Computed values

Q: What does PET-OMat-S (machine-learned potential) give for orthorhombic Na2S3 in Fdd2?
A: The softest optical mode frequency at q = 0 (negative if unstable) is 23.98 cm^-1.

Q: What does MACE-MPA-0+D3(BJ) (machine-learned potential) give for rhombohedral BiKSe2 in R3m (at 6 GPa)?
A: The volume per atom is 26.8 A^3/atom.
As measured, BiKSe2 (R-3m) at ambient pressure has a volume of 30.22 Å³/atom (298 K, diffraction).

Task: estimate the DFT-HSE06 result for cubic InAuNi in F-43m.
Answer: mean density of states in a window of roughly ±0.2 eV centred on E_F 0.425 states/eV per atom, mean magnitude of the group velocity on the Fermi surface 9.725 10⁵ m/s, Voigt–Reuss–Hill shear modulus 15.41 GPa, Young's modulus (Voigt–Reuss–Hill average) 44.12 GPa, single-crystal elastic constant C11 134.3 GPa and single-crystal elastic constant C12 93.20 GPa

Q: What does DFT-PBEsol give for tetragonal Pd2Pt in I4/mmm (remark: without LO-TO splitting)?
A: The highest-frequency Γ mode without LO–TO splitting is 204 cm^-1.